CoFe3 (Cmmm, no. 65), +0.75% strain applied along the [001] axis by LDA => net magnetic moment 2.0 μB per atom [measured: unstrained Fe0.75Co0.25 (alloy, Im-3m): saturation moment per atom = 2.45 μB (magnetization)]
MoNb2HfN4 (Cm, no. 8) by PET-MAD-S 1.6 (machine-learned potential) => lowest optical phonon at the zone centre (negative if imaginary) 137.9 cm⁻¹
Fe4CrB2Si (I4/mcm, no. 140), at 2.5 GPa by r2SCAN => density of states within about 0.4 eV of the Fermi level 0.612 states/eV per atom, spin polarisation near the Fermi level -7.91 %, largest spin moment on one atom 1.985 μB
TaAlO4 (I-4m2, no. 119) by PBE0 => calculated band gap 4.5 eV
PtCoFe2 (Cmcm, no. 63) by PBEsol => density of states within about 0.2 eV of the Fermi level 0.804 states/eV per atom, spin polarisation near the Fermi level -53.02 %, largest spin moment on one atom 2.673 μB
ordered Hf0.5Ti0.5Se2 (C2/m, no. 12) by PBE+D3(BJ) => lattice constant a 13.46 Å, lattice constant b 3.604 Å, lattice constant c 6.244 Å, density 6.702 g/cm³, mean distance to the nearest neighbour 2.583 Å, β of the conventional cell 117.5 °
GaIn3Te2Se2 (P3m1, no. 156), biaxial ε∥ = -0.5%, (0001) plane by PBE+D3(BJ) => volume 31 Å³ per atom
MnTiCaSrO6 (Pmmm, no. 47), biaxial ε∥ = +1.5%, (001) plane by PBEsol => longest distance from Ti to its first shell of neighbours 1.941 Å, strain normal to the (001) plane -0.964 %
In2SiGeO7 (Cm), +0.8% uniaxial strain along [001] by GLLB-SC => calculated band gap 4.9 eV
InMg5 (R32, no. 155) by MACE-MPA-0 (machine-learned potential) => volume 23 Å³ per atom
TiAl2MgO6 (P4/mmm, no. 123) by MACE-MPA-0 (machine-learned potential) => elastic constant C44 106.8 GPa, Poisson's ratio (Hill average) 0.252, longitudinal speed of sound in a polycrystal 9.435 km/s, transverse speed of sound in a polycrystal 5.433 km/s, elastic Debye temperature 846.5 K
ordered Hf0.8Zr0.2N (I4/mmm, no. 139) by PBE => calculated band gap 0.0 eV
rutile SnO2 (P4_2/mnm, no. 136) by PBEsol => volume 12 Å³ per atom [measured: volume = 11.91 Å³/atom (diffraction)]
Si3GeSn2 (Imm2) by LDA => volume 24 Å³ per atom
OsCaS3 (Pm-3m, no. 221) by PBE => formation energy -0.3 eV per atom
MoTiCr2N4 (P2/m) by PBEsol => density 7.001 g/cm³, mean distance to the nearest neighbour 2.055 Å, lattice constant a 4.985 Å, lattice constant b 2.963 Å, lattice constant c 5.188 Å, β of the conventional cell 109.9 °
HgSe2 (Pa-3, no. 205) by LDA (VWN) => density of states within about 0.4 eV of the Fermi level 0.247 states/eV per atom
SnSrO3 (P4/mbm, no. 127), biaxial ε∥ = -2.25%, (001) plane by PBE => strain normal to the (001) plane 1.702 %
Ti3PtSi4 (Pm), -3% uniaxial strain along [001] by r2SCAN => volume 15 Å³ per atom
ZrCdCSe (P3m1, no. 156), uniaxial strain ∥ [0001]: +2%, transverse dimensions constant by SevenNet-l3i5 (machine-learned potential) => lowest optical phonon at the zone centre (negative if imaginary) 70.46 cm⁻¹
Sn3Cu2Au (P-3m1, no. 164) by PET-OMat-S (machine-learned potential) => bulk modulus 75 GPa
NbTiCSi (R3m, no. 160), at 5 GPa by PBE => density of states within about 0.2 eV of the Fermi level 0.597 states/eV per atom, mean Fermi velocity 4.158 10⁵ m/s
Ba2PbSnO6 (P4/mmm), +0.5% biaxial strain in the (001) plane by r2SCAN => lattice constant a 4.236 Å, lattice constant c 8.421 Å, density 7.655 g/cm³, mean distance to the nearest neighbour 2.259 Å, shortest distance from Pb to its first shell of neighbours 2.118 Å, longest distance from Pb to its first shell of neighbours 2.178 Å
rock salt AgBr by PW91 => volume 25 Å³ per atom [measured: volume = 24.07 Å³/atom (diffraction)]
LaPb3 (Pm-3m), on the lattice of LaSn3 by rev-vdW-DF2 (remark: doubtful: the k-mesh, or the interpolation on it, may be too coarse) => density of states within about 0.2 eV of the Fermi level 0.661 states/eV per atom, mean Fermi velocity 5.275 10⁵ m/s
ordered Hg0.375Zn0.625Te (P3m1, no. 156) by PET-OMat-S (machine-learned potential) => bulk modulus 38 GPa
V2HfN3 (I4/mmm, no. 139) by PBE => density of states within about 0.2 eV of the Fermi level 0.606 states/eV per atom
PbCdSe2 (R-3m) by SevenNet-0 (machine-learned potential) (remark: without LO-TO splitting) => highest zone-center phonon frequency 158 cm⁻¹
rock salt YTe (Fm-3m, no. 225) by PET-OMat-S (machine-learned potential) => bulk modulus 60 GPa [measured: bulk modulus = 67 GPa (powder, high-pressure energy-dispersive XRD)]
Cu2ScGaO4 (P-3m1) by PBE (remark: without LO-TO splitting) => highest zone-center phonon frequency 719 cm⁻¹
CuCo (P-6m2, no. 187), +0.8% strain applied along the [11-20] axis by MEAM (force field) => energy relative to the unstrained cell 0.428 meV/atom, uniaxial stress, positive in tension 1.467 GPa
ordered In0.25Sc0.75N (P-6m2, no. 187), +1.5% [11-20]/[0001] shear strain by PBE+D3(BJ)-ATM => hole mass (harmonic mean over directions) 0.303 m_e, energy relative to the unstrained cell 1.061 meV/atom, shear stress 1.659 GPa